Calculated properties

MACE-MPA-0 (machine-learned potential) gives triclinic B3CsS5 [P1, triclinic] an average volume per atom of 24.4 A^3/atom. r²SCAN predicts that rhombohedral Al2LiMg3Zn6 [R3m, rhombohedral] has an average volume per atom of 16.4 A^3/atom. DFT-LDA gives WN [Pm-3m] (+1% biaxial strain in the (001) plane) an average volume per atom of 11.5 A^3/atom. Experimentally, unstrained WN (P-6m2) has a volume of 10.23 Å³/atom (diffraction). GGA-PBEsol gives rhombohedral Sc2Te3 [R-3, rhombohedral] an average volume per atom of 28.9 A^3/atom. In the lab, Sc2Te3 (Fddd) shows a volume of 29.41 Å³/atom (298 K, diffraction). r²SCAN predicts that tetragonal Ag3PtZn4 [P4/mmm, tetragonal] has an average volume per atom of 15.2 A^3/atom. DFT-LDA predicts that CSi5 [P3m1] has an average volume per atom of 16.3 A^3/atom. MS-PBEl predicts that Ba2HfOS3 [Immm] has an average volume per atom of 24.5 A^3/atom. GGA-PBEsol predicts that cubic LaMoO6Ra2 [Fm-3m, cubic] ((001) plane strained biaxially by -1%) has an average volume per atom of 15.8 A^3/atom. SOGGA11 gives hexagonal Cu2In2YZr [P-6m2, hexagonal] an average volume per atom of 21.9 A^3/atom. SCAN+rVV10 gives WV2C2Si [P63/mmc] an average volume per atom of 10.9 A^3/atom. HSE12s+SOC predicts that rhombohedral C7Si4Ti3 [R3m, rhombohedral] has an average volume per atom of 11.3 A^3/atom. vdW-DF2 predicts that monoclinic AgCdI3 [C2/m, monoclinic] has an average volume per atom of 40.1 A^3/atom.